Calculated properties

[DFT (PBEsol)] CdO (space group Fm3̄m, no. 225): volume = 12.9 Å^3/atom; vs expt.: volume = 12.94 Å³/atom (diffraction)
[AM05] hexagonal InGaO₃ (space group P6₃/mmc, no. 194): volume = 11.6 Å^3/atom; vs expt.: volume = 11.42 Å³/atom (diffraction)
[r2SCAN meta-GGA] crednerite CuMnO₂: volume = 11.5 Å^3/atom; vs expt.: volume = 11.38 Å³/atom (diffraction)
[r2SCAN meta-GGA] LaRhO3 (space group Pnma): volume = 12.6 Å^3/atom; vs expt.: volume = 12.43 Å³/atom (294 K, diffraction)
[PET-OMATPES (a learned potential that was trained on r2SCAN), at its own relaxed structure and not DFT's] TaCl4 (space group C2/m): volume = 26.0 Å^3/atom; vs expt.: volume = 24.57 Å³/atom (diffraction)
[r2SCAN+D3] alpha-Ta₅Si₃: volume = 15.6 Å^3/atom; vs expt.: volume = 15.44 Å³/atom (diffraction)
[HSE06+D3] scheelite-type BaMoO₄: volume = 16.3 Å^3/atom; vs expt.: volume = 16.67 Å³/atom (298 K, diffraction)
[r2SCAN+D3] chalcopyrite ZnGeP₂ (space group I4̄2d, no. 122): volume = 19.6 Å^3/atom; vs expt.: volume = 20.05 Å³/atom (diffraction)